Simulation summary

Formula	Space group	Case	Method	Remark	Result	experiment
Ga2AlN2As	P3m1, #156	+1.2% [11-20] uniaxial strain	GGA-PBEsol	-	N(E) within ~0.2 eV of EF 0.161 states/eV per atom; strain energy 1.012 meV atom⁻¹; tension-positive uniaxial stress 1.271 GPa	-
TaTi3Si4	Pmmm, #47	+1.5% [100] uniaxial strain	PET-OMat-S (machine-learned potential)	-	mean atomic volume 15.1 Å^3/atom	-
FeNi2	Cmmm, #65	(100) plane strained biaxially by +1.5%	RPBE	-	N(E) within ~0.2 eV of EF 0.821 states/eV per atom; spin polarization near the Fermi level -62.39 %; largest on-site spin moment 2.826 Bohr magnetons	-
Sb2FeAlO6	C2/m, #12	-	r²SCAN	doubtful	largest on-site spin moment 2.345 Bohr magnetons	-
half-Heusler yttrium palladium bismuthide	F-43m, #216	-	GGA-PBE	-	mean atomic volume 25.3 Å^3/atom	-
SnSi2CGe2	Imm2, #44	-	PW91	-	N(E) within ~0.2 eV of EF 0.233 states/eV per atom	-
indium(I) fluoride (InF)	Fm-3m, #225	-	r²SCAN	-	directionally averaged hole effective mass (harmonic mean) 0.235 mₑ	-
perovskite calcium manganese oxide	Pnma, #62	ferromagnetically ordered	r²SCAN	-	net spin moment 0.60 μ_B/atom	-
TaNb4P5	P-6m2	-	GGA-PBEsol	-	mass density 7.551 g/cm³; mean NN distance 2.522 Å; unit-cell parameter a 3.289 Å; c 16.60 Å; average P-site bond length (6 nearest neighbors) 2.523 Å	-
GeSSe	C2, #5	I212121 configuration	GLLB-SC	-	theoretical band gap 2.89 eV	-
PbCaF4	R-3m, #166	-	PET-MAD-S 1.6+D3(BJ) (machine-learned potential)	-	E_f -3.43 eV/atom	-
MgCdW2O6	R3	-	GGA-PBE	-	mass density 8.487 g/cm³; mean NN distance 2.050 Å; unit-cell parameter a 5.030 Å; c 16.08 Å; average W-site bond length (6 nearest neighbors) 2.058 Å	-
ordered SrZr0.5Ti0.5O3	P4mm, #99	-	rigid-ion Morse (force field)	doubtful	mean atomic volume 13.3 Å^3/atom	-
ordered Sr0.875Ca0.125ZrO3	Pm-3m, #221	-	GGA-PBE	-	mean atomic volume 14.5 Å^3/atom	-
h-tungstia	P6/mmm, #191	-	GGA-PBE	-	transverse wave speed cT in a polycrystalline solid 4.247 km/s; Debye temperature from elastic wave velocities 564.6 K	WO3 (phase not stated): Debye temperature = 380 K (1 to 55 K, calorimetric, heat capacity)
SnWO5	Pmn21, #31	+1.6% [001] uniaxial strain	GGA-PBE	-	mean atomic volume 14.6 Å^3/atom	-
AlMoN2	P63/mmc	-	PET-OMat-S (machine-learned potential)	without LO-TO splitting	highest phonon wavenumber at q = 0 (without LO–TO splitting) 680 cm-1	-
Pb2ZrTiO6	P4mm	-	GGA-PBEsol	-	mean atomic volume 13.4 Å^3/atom	-
In2PCl	R3m, #160	-	PBE+D3(BJ)	-	mean atomic volume 30.7 Å^3/atom	-
GeBi2In2Te7	P-3m1, #164	-	r²SCAN	doubtful: it includes the strain energy of another functional's geometry	E_f -0.25 eV/atom	-
MoTiC2	P3m1, #156	-	DFT-LDA	doubtful: it includes the strain energy of another functional's geometry	E_f -0.09 eV/atom	-
orthorhombic tridymite (silicon(IV) oxide)	C2221, #20	(001) plane strained biaxially by -2%	Tersoff (force field)	-	mean atomic volume 15.4 Å^3/atom	unstrained SiO2 (C2221): volume = 15.08 Å³/atom (diffraction)
LiCo3Al2O8	R3m	-	PBE+U	-	unit-cell parameter a 5.668 Å; c 13.83 Å	-
disodium selenate (Na2SeO4)	Fddd, #70	+0.8% [001] uniaxial strain	HSE	-	theoretical band gap 5.26 eV	-
CoPt3Si4	Pm, #6	(001) plane strained biaxially by +1%	r²SCAN	-	unit-cell parameter a 5.457 Å; b 3.565 Å; c 5.875 Å; mass density 10.99 g/cm³; mean NN distance 2.357 Å; shortest Co nearest-neighbour distance 2.315 Å	-
Ba2ZrRuO6	C2/m, #12	-	MACE-MPA-0 (machine-learned potential)	-	lowest ω_opt(Γ) (< 0 if imaginary) 66.55 cm-1	-
Ge2SbGaTe5	P3m1, #156	P3m1 site ordering, fraction of unlike pairs = 30%	MACE-MPA-0 (machine-learned potential)	doubtful: it includes the strain energy of another functional's geometry	E_f -0.15 eV/atom	-
alpha-elemental iron	-	-	GGA-PBE	-	N(E) within ~0.2 eV of EF 0.944 states/eV per atom; mean Fermi velocity ⟨vF⟩ 4.126 10⁵ m/s; spin polarization near the Fermi level 46.30 %; largest on-site spin moment 2.170 Bohr magnetons	ordered moment = 2.2 μB (bcc, for Fe, 0 K, neutron diffraction)
ordered Ca0.5Ba0.5Hf0.5Zr0.5O3	Pm, #6	+1% [100] uniaxial strain	r²SCAN	-	me* 0.68 mₑ	-
zinc tin nitride (ZnSnN2)	P3m1, #156	-	GGA-PBE	-	mass density 6.256 g/cm³; mean NN distance 2.065 Å; unit-cell parameter a 3.424 Å; c 5.544 Å; first-shell ⟨d⟩ at the Sn site 2.039 Å	-
Ta4N5	I4/m, #87	(110) plane strained biaxially by -1%	SevenNet-l3i5 (machine-learned potential)	-	strain energy 3.720 meV atom⁻¹; mean in-plane stress (negative in compression) -5.308 GPa	-
PdCoSn2	Pnnm, #58	-	SCAN	-	N(E) within ~0.2 eV of EF 0.498 states/eV per atom	-